Task: estimate the GGA-PBEsol result for MgZn3O4 [Pmm2] (-2% biaxial strain in the (001) plane).
Answer: atomic volume 11.7 Å3/atom

Q: What does PW91 give for InN (+1% biaxial strain in the (11-20) plane)?
A: The atomic volume is 16.6 Å3/atom.
Measurements on unstrained InN (P63mc) find a volume of 15.39 Å³/atom (diffraction).

Task: estimate the WC result for zinc-blende GaN [F-43m] (at 3 GPa).
Answer: atomic volume 11.2 Å3/atom
When GaN (P63mc) at ambient pressure is measured, the volume is 11.52 Å³/atom (diffraction).

Q: What does GGA-PBE give for m-HfO$_2$?
A: The atomic volume is 11.7 Å3/atom.
As measured, it has a volume of 11.53 Å³/atom (diffraction).

Q: What does GFN1-xTB (tight binding) give for rock-salt GeC [Fm-3m]?
A: The atomic volume is 10.6 Å3/atom.

Q: What does PET-OMat-S (machine-learned potential) give for monoclinic TaNb$_2$V$_3$N$_6$ [Pm] (-1% uniaxial strain along [010])?
A: The atomic volume is 9.8 Å3/atom.

Task: estimate the CHGNet 0.3.0 (machine-learned potential) result for hexagonal NaNbS$_2$ [P6$_3$/mmc] (+3% biaxial strain in the (11-20) plane).
Answer: atomic volume 18.8 Å3/atom
When unstrained NaNbS2 (P63/mmc) is measured, the volume is 17.81 Å³/atom (diffraction).

Q: What does PET-OMat-S (machine-learned potential) give for Ta2MoC3 [C2/m] (+1.5% uniaxial strain along [001])?
A: The atomic volume is 11.0 Å3/atom.

Q: What does GGA-PBEsol give for orthorhombic ordered W$_{0.5}$Mo$_{0.5}$O$_3$ [Pmm2] (-1.5% biaxial strain in the (001) plane)?
A: The atomic volume is 13.7 Å3/atom.

Q: What does PET-OMat-S (machine-learned potential) give for tetragonal ordered Ga$_{0.8}$Al$_{0.2}$As [I-4]?
A: The atomic volume is 23.8 Å3/atom.

Q: What does PET-OMat-S (machine-learned potential) give for hexagonal AgMgN [P6$_3$/mmc]?
A: The atomic volume is 14.6 Å3/atom.

Task: estimate the PBE+D3(BJ) result for CdI2-type SnSe$_2$.
Answer: atomic volume 25.6 Å3/atom
Experimentally, it has a volume of 25.74 Å³/atom (diffraction).

Task: estimate the GGA-PBE result for Co2InBi [P21] (at 4 GPa).
Answer: atomic volume 16.4 Å3/atom

Q: What does CHGNet 0.3.0 (machine-learned potential) give for orthorhombic PbZrO$_3$ [Amm2]?
A: The atomic volume is 15.3 Å3/atom.
Experiment gives it a volume of 14.36 Å³/atom (diffraction).

Task: estimate the GGA-PBEsol result for Mg2CdWTe6 [Imm2].
Answer: atomic volume 36.3 Å3/atom

Task: estimate the GGA-PBEsol result for trigonal Na$_6$S$_5$O [P3] (+2% uniaxial strain along [1-100]).
Answer: atomic volume 21.7 Å3/atom

Q: What does r²SCAN give for La2Sc2Si3 [P-6m2] (at 1.5 GPa)?
A: The atomic volume is 28.5 Å3/atom.

Q: What does r²SCAN give for monoclinic ordered AgTa$_{0.5}$Nb$_{0.5}$O$_3$ [C2]?
A: The atomic volume is 15.9 Å3/atom.

Task: estimate the r²SCAN result for spinel CdAl$_2$O$_4$.
Answer: atomic volume 10.5 Å3/atom

Q: What does GFN1-xTB (tight binding) give for tetragonal SiC$_3$ [P-4m2] (+4.5% biaxial strain in the (001) plane)?
A: The atomic volume is 8.7 Å3/atom.

Task: estimate the SevenNet-l3i5 (machine-learned potential) result for antifluorite Li$_2$Se [Fm-3m].
Answer: atomic volume 18.6 Å3/atom
Experiment gives it a volume of 18.05 Å³/atom (diffraction).

Q: What does GGA-PBE give for rhombohedral AgGaS$_2$ [R3m]?
A: The atomic volume is 19.6 Å3/atom.
When AgGaS2 (I-42d) is measured, the volume is 21.30 Å³/atom (diffraction).

Q: What does GGA-PBEsol give for orthorhombic TaMn$_3$Zn$_4$ [Cmmm] (-1.5% biaxial strain in the (100) plane)?
A: The atomic volume is 13.4 Å3/atom.

Task: estimate the EAM (force field) result for tetragonal TiTaMo$_6$ [P4/mmm] (at 6 GPa).
Answer: atomic volume 15.7 Å3/atom

Task: estimate the GGA-PBEsol result for rhombohedral Ge$_5$Si$_9$ [R3m].
Answer: atomic volume 20.9 Å3/atom

Q: What does GGA-PBE give for orthorhombic ordered InTe$_{0.75}$S$_{0.25}$ [Cmmm]?
A: The atomic volume is 32.2 Å3/atom.

Q: What does PET-OMAD-S (machine-learned potential) give for trigonal ordered Cd$_{0.25}$Hg$_{0.25}$Zn$_{0.5}$Se [P3m1] (+1% biaxial strain in the (0001) plane)?
A: The atomic volume is 25.7 Å3/atom.

Task: estimate the PET-OMat-S (machine-learned potential) result for cubic FeSb$_3$ [Im-3].
Answer: atomic volume 24.2 Å3/atom

Task: estimate the GGA-PBEsol result for GeSi2 [P-3m1] (-2% biaxial strain in the (0001) plane).
Answer: atomic volume 20.2 Å3/atom

Q: What does GGA-PBEsol give for tetragonal TiRuNiPt [P4mm]?
A: The atomic volume is 13.5 Å3/atom.

Q: What does GGA-PBE give for orthorhombic ordered In$_{0.5}$Al$_{0.5}$As$_{0.5}$Sb$_{0.5}$ [Pmm2] (-0.5% biaxial strain in the (001) plane)?
A: The atomic volume is 29.3 Å3/atom.

Task: estimate the rigid-ion Morse (force field) result for wadsleyite (Mg2SiO4) [Imma] (-0.5% uniaxial strain along [001]).
Answer: atomic volume 9.9 Å3/atom
Measurements on unstrained Mg2SiO4 (Imma) find a volume of 9.63 Å³/atom (diffraction).